compound  symmetry  case  experiment  method  remark  cell volume per atom [Å3/atom]
PtIn2  Fm-3m  -  volume 21.37 Å³/atom (diffraction)  DFT (r2SCAN)  -  21.9
Zr2Co2Ni  Immm  -  -  EAM (force field)  -  15.1
La2Rh2B2CN  P4mm  1/1 SL  -  PET-OMAD-S (machine-learned potential)  -  14.0
Ba2Sr2Pt2AuZn  P3m1  4/4 SL  -  PET-OMat-S (machine-learned potential)  -  37.2
CsLuTe2  R-3m  -  -  DFT (r2SCAN)  -  38.4
RuAl2  Pnma  -  -  DFT (r2SCAN)  -  13.8
Fe3CoPdPt  P2/m  1/1 SL  -  DFT-PBEsol  -  12.5
Mo4IrRhCo2  P4/nmm  2/2 SL  -  N12  -  13.6
LuCuSi  P63/mmc  -  volume 17.33 Å³/atom (diffraction)  DFT-PBEsol  -  16.9
TaSeS  R3m  2/2 SL  -  r2SCAN+D3(BJ)  -  20.7
NaLiB2C2  P-3m1  1/1 SL  -  WC  -  8.5
TaRu2In  Fm-3m  -  -  HSE12s  -  15.6
PdPtTe2  P-3m1  1/1 SL  -  SevenNet-l3i5 (machine-learned potential)  -  22.3
Hf3Zr3Ge2N  P31m  1 + 1 superlattice  -  PET-MAD-S 1.6 (machine-learned potential)  -  20.1
ZrScAl  P3m1  2 + 2 superlattice  -  DFT-PBEsol  -  20.3
Sr3CaCuAgSb2  Pmm2  1/1 SL  -  DFT-PBEsol  -  28.4
AlGa  Amm2  1 + 1 superlattice  -  DFT (r2SCAN)  -  17.5
Pd3Pt3Cu4  P2/m  1/1 SL  -  DFT (r2SCAN)  -  13.8
CoNiSi2  P21  -  -  DFT-PBEsol  -  10.8
Sr2Fe2BiAsN  Cm  1 + 1 superlattice  -  DFT (r2SCAN)  not the ground state; doubtful  20.4
CrFePt6  P4/mmm  1 + 1 superlattice  -  PET-OMat-S (machine-learned potential)  -  14.9
PdAl2  Fm-3m  -  -  WC  -  17.2
Sr2Ca2NiCo3  Pm  2/2 SL  -  DFT-PBEsol  -  22.9
Sn3Pb3S2Te4  Pm  -  -  hybrid DFT (HSE06)  -  31.2